Task: estimate the r2SCAN meta-GGA result for YFe5B2 (Immm).
Answer: elastic constant (C44) 90.2 GPa, elastic constant (C55) 159 GPa and elastic constant (C66) 142 GPa

Q: What does r2SCAN meta-GGA give for orthorhombic Li8Ce7Ge10 (Cmmm, orthorhombic)?
A: The nearest neighbours (Ge–Ge) is 2.50 Å, the nearest neighbours (Li–Ge) is 2.59 Å, the nearest neighbours (Li–Li) is 2.60 Å, the nearest neighbours (Ce–Ge) is 3.13 Å and the nearest neighbours (Li–Ce) is 3.14 Å.

Task: estimate the r2SCAN meta-GGA result for rhombohedral LiThNSe (R-3m, rhombohedral).
Answer: mean electron effective mass 0.64 m_e

Q: What does r2SCAN + spin-orbit coupling give for orthorhombic BaZnOTe (Cmcm, orthorhombic)?
A: The valence spin splitting is 0.00 meV, the valence spin splitting coefficient α is 0.00 eV Å, the conduction spin splitting is 0.00 meV and the conduction spin splitting coefficient α is 0.00 eV Å.

Q: What does r2SCAN meta-GGA give for rhombohedral Ba3ScRhO6 (R-3c, rhombohedral)?
A: The quadrupole coupling size (Sc) is 29.2 MHz, the highest NQR line (Sc) is 6.26 MHz, the field gradient Vzz (Rh) is 2.76 ×10²¹ V/m², the field gradient's asymmetry (Rh) is 0.00, the field gradient Vzz (O) is 7.49 ×10²¹ V/m² and the field gradient's asymmetry (O) is 0.12.

Q: What does r2SCAN+U shifted to the HSE06 gap give for monoclinic K2UBr2Cl4 (C2/m, monoclinic)?
A: The refractive index at 589 nm (along b) is 1.70, the refractive index at 589 nm (along c) is 1.70 and the refractive index at 589 nm (perpendicular to the bc plane) is 1.73.

Task: estimate the r2SCAN meta-GGA result for cubic TaVFe4 (F-43m, cubic).
Answer: formation energy -0.02 eV/atom

Task: estimate the r2SCAN+rVV10 result for monoclinic KInSe2 (C2/c, monoclinic).
Answer: calculated least direct gap 2.06 eV
In the lab, KInSe2 (C2/c) shows an optical gap of 2.71 eV (at an unstated temperature, from a Tauc plot of absorption, on a film).

Task: estimate the r2SCAN meta-GGA result for Mg16IrAl12 (Cm).
Answer: electrons per atom (filled shells, Ir 5d) 8.5, band centre from the Fermi level (filled shells, Ir 5d) -2.77 eV, electrons per atom (filled shells, Al 3p) 3.0 and band centre from the Fermi level (filled shells, Al 3p) -3.28 eV

Q: What does r2SCAN+rVV10 give for Ba3GeSe4 (Pmn21)?
A: The field gradient Vzz (Ge) is 14.1 ×10²¹ V/m², the field gradient's asymmetry (Ge) is 0.40, the quadrupole coupling size (Ge) is 66.8 MHz and the highest NQR line (Ge) is 11.0 MHz.

Task: estimate the r2SCAN meta-GGA result for tetragonal Ag2PdF6 (P42/mnm, tetragonal).
Answer: mean electron effective mass 1.40 m_e

Task: estimate the r2SCAN meta-GGA result for tetragonal Sr2YPt4Sn3 (P-4m2, tetragonal).
Answer: formation energy -0.94 eV/atom

Q: What does r2SCAN meta-GGA give for hexagonal CaNi2Zn3 (P6/mmm, hexagonal)?
A: The interband ε2 (3 eV) is 11 and the interband ε2 (5 eV) is 4.0.

Q: What does r2SCAN meta-GGA give for monoclinic Hf2NiP (P21/m, monoclinic)?
A: The electrons per atom (filled shells, Hf 5d) is 3.2, the band centre from the Fermi level (filled shells, Hf 5d) is -2.44 eV, the electrons per atom (filled shells, Ni 3d) is 8.7, the band centre from the Fermi level (filled shells, Ni 3d) is -2.52 eV, the electrons per atom (filled shells, P 3p) is 3.8 and the band centre from the Fermi level (filled shells, P 3p) is -4.62 eV.

Task: estimate the r2SCAN meta-GGA result for tetragonal Mg2TiRh5B2 (P4/mbm, tetragonal).
Answer: interband ε2 (3 eV) 17 and interband ε2 (5 eV) 9.1

Q: What does r2SCAN meta-GGA give for orthorhombic BiCu6Se6 (Pnma, orthorhombic)?
A: The mean Bader basin volume (Bi) is 25.4 Å³, the mean Bader basin volume (Cu) is 13.7 Å³ and the mean Bader basin volume (Se) is 25.3 Å³.

Task: estimate the r2SCAN meta-GGA result for PuNi3-type ThFe3 (R-3m, rhombohedral).
Answer: mean Bader charge (Th) 1.17 e and mean Bader charge (Fe) -0.39 e

Task: estimate the r2SCAN meta-GGA result for monoclinic SrMgCu2H6 (C2/c, monoclinic).
Answer: volume 10.7 Å³/atom

Q: What does r2SCAN meta-GGA give for monoclinic Sm2SeO6 (P21/c, monoclinic)?
A: The electron mass (along b) is 0.71 m_e, the electron mass (at 9° from c) is 1.1 m_e and the electron mass (at 9° from the normal to the bc plane) is 2.0 m_e.

Q: What does r2SCAN meta-GGA give for tetragonal LaPt3Sb (I4mm, tetragonal)?
A: The unscreened plasma energy of free electrons is 3.56 eV, the least unscreened plasma energy over polarisations is 3.49 eV, the lowest plasmon is 12.99 eV, the sunlight absorbed by an opaque piece is 45 %, the daylight through a 10 nm film is 25 % and the width of hyperbolic range is 0.00 eV.

Task: estimate the r2SCAN shifted to the HSE06 gap result for orthorhombic Nd6N3S4Br (Pnma, orthorhombic) (remark: 4f levels left out).
Answer: calculated onset above band gap 0.38 eV, onset of direct absorption at 10 per μm 3.48 eV, direct absorption at 589 nm 0.00 per μm and efficiency of an ideal solar cell 0.5 μm thick by direct absorption 10.2 %

Task: estimate the r2SCAN+rVV10 shifted to the HSE06 gap result for monoclinic Tl3ErSc2Se6 (C2/m, monoclinic).
Answer: refractive index at 589 nm (along a) 3.15, refractive index at 589 nm (along b) 3.16 and refractive index at 589 nm (perpendicular to the ab plane) 3.39

Q: What does r2SCAN+rVV10 give for monoclinic Ba2LaS3 (C2/m, monoclinic)?
A: The permittivity at 633 nm (ε1) is 1.8 and the permittivity at 633 nm (ε2) is 0.99.

Task: estimate the r2SCAN meta-GGA result for Fr2Th(AsO4)2 (I41/amd).
Answer: calculated least direct gap 4.20 eV, calculated band gap with spin-orbit coupling 4.06 eV and calculated least direct gap with spin-orbit coupling 4.14 eV